First-principles data

Task: estimate the MACE-MPA-0 (machine-learned potential) result for the point defect V$_{Ta}^{×}$ (site 1 of 2) in monoclinic hafnium tantalum carbide Hf$_{2}$Ta$_{3}$C$_{5}$ [C2/m, No. 12] (30-atom cell, from the pure elements).
Answer: defect formation energy 6.0 eV

Task: estimate the HSE06 hybrid DFT result for monoclinic tantalum vanadium oxide TaVO$_{5}$ [P2$_{1}$/m, No. 11].
Answer: theoretical smallest direct gap 3.267 eV

Task: estimate the MACE-MPA-0 (machine-learned potential) result for a neutral O vacancy (site 2 of 8) in Hf2ZrTiO8 [Pm] (24-atom cell, from the pure elements).
Answer: defect formation energy 5.9 eV

In experiments on PtCo (P4/mmm), the net moment is 1.2 μB/atom.
Task: estimate the DFT (PBEsol) result for L10 PtCo.
Answer: net moment 1.1 μB/atom

Task: estimate the DFT-LDA result for the point defect Cl$_{Mo}^{×}$ (site 2 of 6) in monoclinic Mo$_{6}$Li$_{2}$P$_{3}$Cl$_{3}$ [Pm, No. 6] (28-atom cell).
Answer: theoretical gap between filled and empty levels 0.000 eV

Task: estimate the MACE-MPA-0 (machine-learned potential) result for the point defect V$_{Li}^{×}$ in ferroelectric TaLiO$_{3}$ (40-atom cell, from the pure elements).
Answer: defect formation energy 3.5 eV

Q: What does DFT (PBE) give for orthorhombic hafnium vanadium boride HfVB$_{4}$ [Immm, No. 71]?
A: The energy of formation is -0.8 eV/atom.

Q: What does PET-OMat-S (machine-learned potential) give for the (11$\bar{2}$0) facet of rhombohedral Pb$_{2}$SSe [R$\bar{3}$m, No. 166] (4.2 Å film)?
A: The surface energy is 0.2 J/m2.

Q: What does r²SCAN+D4 give for a two-dimensional structure of monoclinic Bi$_{2}$Sb$_{4}$Se$_{3}$Te$_{6}$ [C2/m, No. 12] (1 layer)?
A: The electron affinity is 4.2 eV.

As measured, bulk Sb2Se3 (orthorhombic, Pnma) has a band gap of 1.2 eV (0 K, approximate).
Q: What does GLLB-SC give for a two-dimensional structure of orthorhombic Sb$_{2}$Se$_{3}$ [Pnma, No. 62] (2 layers)?
A: The theoretical band gap is 1.4 eV.

Task: estimate the DFT (PBE) result for the (11$\bar{2}$0) facet of rhombohedral SnPb$_{4}$Se$_{3}$Te$_{2}$ [R3m, No. 160] (6.7 Å film).
Answer: theoretical smallest direct gap 0.652 eV

Q: What does DFT (PBEsol) give for a neutral Si-on-Ge antisite in GeSi2N4 [P21/m] (28-atom cell)?
A: The mean outward shift of the defect site's first shell of neighbours is -0.074 Å and the largest shift of a host atom is 0.079 Å.

Q: What does WC give for tetragonal SiGeC$_{2}$ [P4/mmm, No. 123] (remark: doubtful: it includes the strain energy of another functional's geometry)?
A: The energy of mixing from GeC and SiC in the Fm-3m structure is 74.28 meV/atom.

Q: What does PBE0@PBE give for antifluorite K2PtCl6 [Fm-3m]?
A: The theoretical band gap is 3.9 eV.

Q: What does DFT (PBEsol) give for the (11$\bar{2}$0) facet of rhombohedral gallium aluminum nitride GaAlN$_{2}$ [R$\bar{3}$m, No. 166] (4.4 Å film)?
A: The work function is 4.7 eV.

Q: What does DFT-LDA give for trigonal titanium sulfide TiS$_{2}$ [P$\bar{3}$m1, No. 164] (remark: doubtful)?
A: The density of states within about 0.2 eV of the Fermi level is 0.213 states/eV per atom.